Experimentally, SrF2 (Fm-3m) has a volume of 16.26 Å³/atom (diffraction). strontiofluorite (SrF2) was studied in RPBE, where its mean atomic volume equals 17.7 Å3/atom.
SnGe7Si2 (space group R3m) (-2% (0001) biaxial strain) was studied in PET-MAD-S 1.6 (machine-learned potential), where its strain energy equals 8.678 meV atom⁻¹ and its ⟨σ_∥⟩ (tension positive) equals -3.040 GPa.
Within SevenNet-l3i5 (machine-learned potential), Al3Co (space group Pm-3m) (uniaxial strain ∥ [111]: -1.2%) is found to have a strain energy of 0.834 meV atom⁻¹ and a stress along the uniaxial loading direction (positive for tension) of -1.651 GPa.
Within PBE0, ZnCdO2 (space group P3m1) is found to have a computed energy band gap of 1.97 eV.
Nb3WSe7Te (space group P3m1) (+1.5% (0001) biaxial strain) was studied in PBE+D3(BJ) (remark: doubtful), where its electronic DOS in a window of about ±0.4 eV centered on the Fermi energy equals 0.589 states/eV per atom.
Within r²SCAN, Pt2GeSi (space group Pmn2_1) is found to have an electronic DOS in a window of about ±0.2 eV centered on the Fermi energy of 0.216 states/eV per atom.
cubic Cs3AlF6 (space group Fm-3m) (+2% uniaxial strain along [111]) was studied in r²SCAN, where its wavenumber of the lowest-lying optical phonon at the Brillouin zone centre (negative if imaginary) equals -34.51 cm^-1, its average high-frequency dielectric constant equals 2.205, its n_avg (long-wavelength limit, mean over directions) equals 1.485 and its extraordinary minus ordinary refractive index equals -0.003.
Within rev-vdW-DF2, TaPtTe4 (space group P2/m) is found to have an electronic DOS in a window of about ±0.2 eV centered on the Fermi energy of 0.616 states/eV per atom.